Computed values

r2SCAN run on GaBiO4 in Cmmm, +6.75% shear strain between [100] and [001] finished: theoretical bandgap energy = 0.0 eV
PBEsol+U+SOC run on FeSbO₄ in Cmmm, No. 65 finished: total magnetic moment per atom = 0.8 Bohr magnetons per atom
TM run on CoB in Pnma, No. 62, -3% biaxial strain in the (010) plane finished: average volume per atom = 7 Å^3/atom; vs experiment: unstrained CoB (Pnma): volume = 7.86 Å³/atom (diffraction)
PBEsol run on Hg₃S₂Te in Imm2, No. 44 finished: average volume per atom = 28 Å^3/atom
r2SCAN run on Al₂In₄PSb₅ in P3m1, No. 156, +3% biaxial strain in the (0001) plane, other dimensions held finished: theoretical bandgap energy = 0.0 eV
PET-OMAD-S (machine-learned potential) run on Ga2Al in C2/m finished: formation energy per atom = 0.0 eV per atom
PBEsol run on rhombohedral NbKO₃ in R3m, No. 160, -2% biaxial strain in the (0001) plane finished: lowest Γ-point phonon frequency excluding acoustic modes (imaginary reported as negative) = 169.8 cm^-1, average ε∞ = 5.670, static refractive index n(0) averaged over directions = 2.381, optical birefringence (extraordinary minus ordinary) = -0.048; vs experiment: unstrained NbKO3 (Amm2): electronic permittivity = 4.69, size of the birefringence = 0.1478 (single crystal); unstrained NbKO3 (amorphous): refractive index = 2.119 (barrier layer amorphised by He ion implantation, waveguide mode profiling)
MS1 run on γ-Si₃N₄ in Fd3̄m, No. 227 finished: theoretical bandgap energy = 4.0 eV; vs experiment: band gap = 5.05 eV (γ, spinel)
HISS run on GaRuGe in F4̄3m, No. 216 (remark: without LO-TO splitting) finished: highest-frequency Γ mode without LO–TO splitting = 187 cm^-1
HSE03 run on Ti2VCN2 in Imm2 finished: theoretical bandgap energy = 0.0 eV
r2SCAN+D4 run on Al₂B₃As₃Sb₂ in Imm2, No. 44, at 8 GPa (remark: doubtful: the result may owe much to the strain of another method's geometry) finished: average DOS within approximately ±0.2 eV of the Fermi level = 0.167 states/eV per atom
PBEsol run on PdTi₂N in R3m, No. 160 finished: average volume per atom = 12 Å^3/atom